First-principles data

crystal; symmetry; case; functional; remark; result; measured
Bi3Al2Ga; Imm2; (010) face, 13.5 Å film; SevenNet-l3i5 (machine-learned potential); -; surface energy γ 0.34 J/m²; -
CsO3Cl; Pmn21; (100) face, 9.8 Å film; PBE; -; surface energy γ 0.12 J/m²; -
RuNbBa2O6; Fm-3m; Y_Ba center, 1 in 8; PBE; doubtful; "DOS near EF (about ±0.4 eV) 0.275 states/eV per atom; spin polarisation in the vicinity of the Fermi level -56.20 %"; -
WC-type NbN; -; (11-20) face, 7.3 Å film; PBE; doubtful: it includes the strain energy of another functional's geometry; surface energy γ 2.87 J/m²; -
epsilon-Fe2N-type W2C; -; Cl_C center (site 1 of 2), 1 in 9; LAK; doubtful: it includes the strain energy of another functional's geometry; ΔE_sub 5.80 eV; -
Ti2HfN3; I4/mmm; V_N^{0} center (next to 4 Hf and 2 Ti), 30-atom cell, from the pure elements; PBEsol; -; defect formation energy 3.44 eV; -
β-Ge3N4; -; (0001) face, 4.6 Å film; SevenNet-0 (machine-learned potential); -; surface energy γ 1.87 J/m²; -
Ge2Sb2Te5; Cm; (010) face, 6.0 Å film; PBEsol; -; surface energy γ 0.18 J/m²; -
Bi2Sb2SSe5; C2/m; -; PET-MAD-S 1.6+D3(BJ) (machine-learned potential); -; volume 27.4 Å3/atom; -
MnP-type NiGe; -; (010) face, 3.5 Å film; r2SCAN; -; work function Φ 4.98 eV; -
Y3ScB8; P6/mmm; -; MACE-MPA-0 (machine-learned potential); -; volume 11.5 Å3/atom; -
IrLi; P-6m2; -; PBEsol; -; DOS near EF (about ±0.4 eV) 0.585 states/eV per atom; -
MgBaLi2P2O8; P-3; -; MACE-MPA-0 (machine-learned potential); -; heat of formation -2.77 eV per atom; -
CuZnO2; P3m1; neutral O vacancy (site 1 of 6), 48-atom cell, from the pure elements; PBEsol; -; defect formation energy 1.67 eV; -
B2 AgSc; Pm-3m; -; rev-vdW-DF2; doubtful: it includes the strain energy of another functional's geometry; heat of formation -0.30 eV per atom; formation enthalpy = -52.5 kJ/mol
Mo2WSi6; Immm; -; RPBE; doubtful: it includes the strain energy of another functional's geometry; heat of formation -0.39 eV per atom; -
SnGe; Pmna; -; PET-MAD-S 1.6 (machine-learned potential); -; heat of formation 0.07 eV per atom; -
Cr2O3; R-3c; neutral Li interstitial, 40-atom cell, O-rich; r2SCAN; doubtful: it includes the strain energy of another functional's geometry; defect formation energy 0.42 eV; -
TiHfSrBaO6; Pmmm; -; PBE; doubtful: it includes the strain energy of another functional's geometry; heat of formation -3.17 eV per atom; -
FeNi; Pmmn; -; PBEsol; -; volume 10.8 Å3/atom; FeNi (P4/mmm): volume = 11.49 Å³/atom (diffraction)
ZrSiC2; R3m; -; PBEsol; -; "theoretical widest band gap in the vicinity of the Fermi level 0.941 eV; theoretical ε(lowest unoccupied) − ε(highest occupied) 0.941 eV"; -
Hf3TiNb2N6; C2/m; (100) surface, 13.4 Å film; r2SCAN; doubtful: it includes the strain energy of another functional's geometry; surface energy γ 1.49 J/m²; -
inverse spinel Ga2MgO4; Imma; V_Mg^{0} center, 28-atom cell; PBE; -; "theoretical widest band gap in the vicinity of the Fermi level 2.018 eV; theoretical ε(lowest unoccupied) − ε(highest occupied) 0.000 eV"; -
ZnHgMgS3; P3m1; (11-20) face, 4.0 Å film; PBE; -; theoretical E_gap 2.69 eV; -